Calculations on Ga3AlO6 in Cm (at 5 GPa) with HSE06@PBE yield a calculated direct gap Eg,dir of 4.440 eV. As measured, Al0.5Ga1.5O3 (alloy, monoclinic beta, C2/m) has a band gap of 5.15 eV (film, XPS energy loss onset).

With DFT-LDA, we obtain for inverse spinel SnCd₂O₄ in No. 74 a calculated direct gap Eg,dir of 0.243 eV.

Calculations on Cd6Se5Te in Cm (+1.5% biaxial strain in the (010) plane) with GLLB-SC yield a calculated direct gap Eg,dir of 0.828 eV.

Calculations on an atomically thin sheet of WTe₂ with PBE0@PBE yield a calculated direct gap Eg,dir of 2.446 eV.

With DFT-LDA, we obtain for GeBi₃SbTe₇ in No. 156 a calculated direct gap Eg,dir of 0.413 eV.

With DFT-LDA, we obtain for Na₂Si₂Se₅ in No. 63 ((100) in-plane biaxial strain of -0.75%) a calculated direct gap Eg,dir of 2.309 eV.

With DFT (PBE), we obtain for ordered Si₀.₅Ge₀.₅O₂ in No. 4 ((001) in-plane biaxial strain of -1.5%) a calculated direct gap Eg,dir of 4.331 eV.

With HSE06 hybrid DFT, we obtain for 4H-SnSe₂ in No. 186 ((0001) in-plane biaxial strain of -4.5%) a calculated direct gap Eg,dir of 1.085 eV. In the lab, unstrained SnSe2 (CdI2 type (C6), P-3m1) shows a smallest direct gap of 1.62 eV (direct transition, optical absorption).

Calculations on Ga3ScAl2N6 in P31m with DFT-LDA yield a calculated direct gap Eg,dir of 2.765 eV.

With GW (G0W0@LDA), we obtain for lonsdaleite Si a calculated direct gap Eg,dir of 1.618 eV. In experiments on Si (Fd-3m), the smallest direct gap is 3.4 eV (300 K).

With GW (G0W0@PBEsol), we obtain for Mg3P2 in P-3m1 a calculated direct gap Eg,dir of 2.540 eV. When Mg3P2 (Ia-3) is measured, the band gap is 1.6 eV (approximate value).

Calculations on Al₂LuYO₆ in No. 164 (+3.6% strain applied along the [0001] axis) with DFT (PBEsol) yield a calculated direct gap Eg,dir of 3.786 eV.

Calculations on C40 CrSi₂ in No. 180 with HSE06 hybrid DFT yield a calculated direct gap Eg,dir of 1.629 eV. Experimentally, it has a smallest direct gap of 0.67 eV (optical absorption).

With HSE06 hybrid DFT, we obtain for ordered ScGa₀.₅Al₀.₅O₃ in No. 187 (+1.6% strain applied along the [0001] axis) a calculated direct gap Eg,dir of 5.027 eV.

With DFT-LDA, we obtain for otavite (CdCO₃) in No. 167 a calculated direct gap Eg,dir of 3.744 eV.

With HSE06 hybrid DFT, we obtain for InNaBr₄ in No. 156 (-1.5% strain applied along the [112̄0] axis) a calculated direct gap Eg,dir of 0.448 eV.

Calculations on AgK₂SbBr₆ in No. 225 (P = 1 GPa) with r2SCAN meta-GGA yield a calculated direct gap Eg,dir of 2.189 eV.

With HSE06@PBE, we obtain for ordered In₀.₄Al₀.₆As in No. 5 ((001) in-plane biaxial strain of -2%) a calculated direct gap Eg,dir of 1.560 eV.

Calculations on ordered Zr₀.₅Ti₀.₅SSe in No. 156 with HSE06 hybrid DFT (remark: doubtful: the step to a band edge, which was taken from another method's bands, may not hold here) yield a calculated direct gap Eg,dir of 0.826 eV.

Calculations on Al₂InN₃ in No. 36 (-1.5% strain applied along the [001] axis) with DFT (PBEsol) yield a calculated direct gap Eg,dir of 1.570 eV.

Calculations on MgGeN2 in R-3m (+2% biaxial strain in the (0001) plane, other dimensions held) with HSE06@PBE yield a calculated direct gap Eg,dir of 3.692 eV. As measured, MgGeN2 (Pna21) has a band gap of 4.28 eV (film, optical transmittance).

Calculations on Zr₃Si₃N₈ in No. 146 ((0001) in-plane biaxial strain of -3%) with HSE06@PBE yield a calculated direct gap Eg,dir of 4.018 eV.

With DFT-LDA, we obtain for ordered PbZr₀.₅Ti₀.₅O₃ in No. 38 a calculated direct gap Eg,dir of 2.174 eV.

Calculations on BiSbSe₂Te in No. 12 (-3% [001] uniaxial strain, lateral dimensions fixed) with PBE+D3(BJ) (remark: doubtful: the gap is so narrow that the bands may be crossed or inverted) yield a calculated direct gap Eg,dir of 0.102 eV. Experimentally, unstrained BiSbSe2Te (tetradymite solid solution, R-3m) has a band gap of 0.3 eV (77 K, scanning tunneling spectroscopy).

With PBE0@PBE, we obtain for Be₂KBO₃F₂ in No. 155 (R32 phase prior to relaxation) a calculated direct gap Eg,dir of 8.837 eV. As measured, Be2KBO3F2 (R32) has an optical gap of 8.43 eV (UV absorption edge).

Calculations on Ga₆PN₅ in No. 157 ((0001) in-plane biaxial strain of +0.5%) with r2SCAN meta-GGA yield a calculated direct gap Eg,dir of 1.745 eV.

With GW (G0W0@PBE), we obtain for InP a calculated direct gap Eg,dir of 0.900 eV. Measurements on InP (F-43m) find a band gap of 1.35 eV (cubic (-43m)).

With revPBE+D3(BJ), we obtain for rhombohedral Al₄C₃ in No. 166 (+2.4% [11̄00] uniaxial strain, lateral dimensions fixed) a calculated direct gap Eg,dir of 2.151 eV.

Calculations on HfZr3O8 in P-4m2 (+3.6% uniaxial strain along [001]) with HSE06@PBE yield a calculated direct gap Eg,dir of 6.252 eV.

Calculations on 3C-SiC in F-43m (+1.5% biaxial strain in the (111) plane) with PBE0@PBE yield a calculated direct gap Eg,dir of 6.240 eV. In experiments on unstrained SiC (3C, F-43m), the smallest direct gap is 6.0 eV (298 K).

Calculations on cubic PbCsBr₃ in No. 221 with PBEsol0 yield a calculated direct gap Eg,dir of 2.987 eV.

With HSE06@PBE, we obtain for GaAl5P6 in Cm a calculated direct gap Eg,dir of 2.801 eV.